SnAgBa (space group P4/nmm) by PBEsol -> volume 30.2 Å³/atom
SbSeCl (space group P21/m) by DD-r2SCANH -> calculated band gap 1.59 eV
TaAuPtPd (space group I-4m2) by PBEsol+DMFT -> largest lasting moment of a d shell in the paramagnet 0.017 μB, largest instantaneous moment of a d shell 0.772 μB, mass enhancement of the quasiparticles 1.004
Al2MgB2O7 (space group R32) by PET-MAD-S 1.6 (machine-learned potential) -> lowest optical phonon at the zone centre (negative if imaginary) 61.83 cm⁻¹, mean lattice thermal conductivity at 300 K 3.811 W/(m K), lattice thermal conductivity across the c axis at 300 K 3.568 W/(m K), lattice thermal conductivity along the c axis at 300 K 4.298 W/(m K), mean lattice thermal conductivity at 300 K with a single isotope of each element 3.823 W/(m K)
GaCdAsS (space group R3m), -1% isotropic strain within the (0001) plane by LDA -> calculated smallest direct gap 0.567 eV
Al3BN3P (space group P3m1) by r²SCAN -> volume 10.9 Å³/atom
InCu5 (space group P-62m) by HSE06 -> volume 13.5 Å³/atom
KTl3F4 (space group Pm) by AM05 (remark: doubtful) -> hole mass (harmonic mean over directions) 1.115 m_e
AlCoPtTi (space group F-43m) by WC (remark: not the ground state) -> net moment 0.40 μB/atom
alpha-rhombohedral B, -2.4% isotropic strain within the (0001) plane by r2SCAN+D4 -> lowest optical phonon at the zone centre (negative if imaginary) 496.3 cm⁻¹, mean electronic relative permittivity 9.130, long-wavelength refractive index (mean over directions) 3.022; vs expt.: unstrained B (beta-rhombohedral, R-3m): electronic permittivity 8.4 (polycrystal, short-wavelength side of the 21 um absorption band); unstrained B (phase not stated): refractive index 3.4
Cu2SnTe3 (space group Cm) by N12 -> calculated band gap 0.00 eV
Sr2CAs2ClBr (space group Cm), -1.5% [010] uniaxial strain, lateral dimensions fixed by PBEsol -> lowest optical phonon at the zone centre (negative if imaginary) 33.46 cm⁻¹
Ga7P4Sb3 (space group R3m) by PET-OMAD-S (machine-learned potential) -> shear modulus (Hill average) 33.57 GPa, Young's modulus (Hill average) 85.62 GPa, elastic constant C11 111.2 GPa, elastic constant C12 40.00 GPa, elastic constant C13 35.07 GPa, elastic constant C33 129.3 GPa
AuSr2 (space group Fm-3m), cell parameters taken from Sr2Ir by N12 -> density of states within about 0.2 eV of the Fermi level 0.960 states/eV per atom, mean Fermi velocity 4.074 10⁵ m/s
α-Ge3N4, +1.2% isotropic strain within the (11-20) plane by HSEsol -> calculated band gap 3.65 eV
K4H4TeSSe2 (space group Cm) by HSE12s -> volume 27.2 Å³/atom
CuNiTiMg (space group F-43m) by MACE-MPA-0 (machine-learned potential) -> longitudinal speed of sound in a polycrystal 5.247 km/s, transverse speed of sound in a polycrystal 2.551 km/s, elastic Debye temperature 351.7 K
Sr2NH (space group P-3m1) by PBEsol -> volume 19.0 Å³/atom
ZnSc2Hf (space group P4/mmm), on the lattice of MgSc2Hf by PBEsol -> resistivity times mean free path, ρλ (in the basal plane) 12.72 10⁻¹⁶ Ω m²
NbWSe4 (space group P2/m) by rVV10 -> density of states within about 0.2 eV of the Fermi level 0.523 states/eV per atom, shear modulus (Hill average) 25.09 GPa, Young's modulus (Hill average) 63.30 GPa, Poisson's ratio (Hill average) 0.261
Ga3V2Ti (space group Cmmm), -1.2% [010] uniaxial strain by PBEsol -> density of states within about 0.2 eV of the Fermi level 0.525 states/eV per atom, energy relative to the unstrained cell 0.642 meV/atom, uniaxial stress, positive in tension -1.121 GPa
Zn3Ru6TaZr2 (space group Cmmm) by PBEsol -> lowest optical phonon at the zone centre (negative if imaginary) 84.83 cm⁻¹
LaRu2AsP (space group I4mm) by HSE12s+SOC -> calculated band gap 0.00 eV
AlCaSr2 (space group P4/mmm) by MACE-MPA-0 (machine-learned potential) -> elastic constant C44 16.78 GPa, Poisson's ratio (Hill average) 0.230, longitudinal speed of sound in a polycrystal 3.990 km/s, transverse speed of sound in a polycrystal 2.363 km/s, elastic Debye temperature 229.3 K
half-Heusler PtMgSb (space group F-43m) by optB88-vdW -> density of states within about 0.2 eV of the Fermi level 0.415 states/eV per atom, mean Fermi velocity 8.021 10⁵ m/s, Drude plasma energy (mean over directions) 6.108 eV, resistivity times mean free path, ρλ (mean over directions) 11.59 10⁻¹⁶ Ω m²
SiGe (space group Amm2), +1.5% shear strain between [100] and [001] by PET-MAD-S 1.6 (machine-learned potential) (remark: without LO-TO splitting) -> top optical phonon 476 cm-1; vs expt.: Si0.5Ge0.5 (diamond-type random alloy, Fd-3m): highest zone-centre phonon 490 cm⁻¹ (film, 300 K, Raman scattering)
AuScY (space group I4mm) by SevenNet-l3i5 (machine-learned potential) -> energy of formation -0.55 eV/atom
fcc YH2 by PBEsol -> phonon-limited resistivity at 300 K 12.8 μΩ cm
Hf2SeS (space group Imma) by PET-OMat-S (machine-learned potential) -> lowest optical phonon at the zone centre (negative if imaginary) 72.15 cm⁻¹
Mn2EuP2 (space group P-3m1) by r²SCAN -> net moment 2.58 μB/atom
MoTi2Zn (space group P4/mmm) by PET-OMat-S (machine-learned potential) -> shear modulus (Hill average) 30.91 GPa, Young's modulus (Hill average) 85.51 GPa, elastic constant C11 189.8 GPa, elastic constant C12 110.4 GPa, elastic constant C13 92.79 GPa, elastic constant C33 144.5 GPa
GaS (space group R-3m) by r2SCAN+D3(BJ) -> calculated band gap 1.98 eV; vs expt.: GaS (3-layer polytype, R-3m): band gap 2.55 eV (film, room-temperature photoluminescence)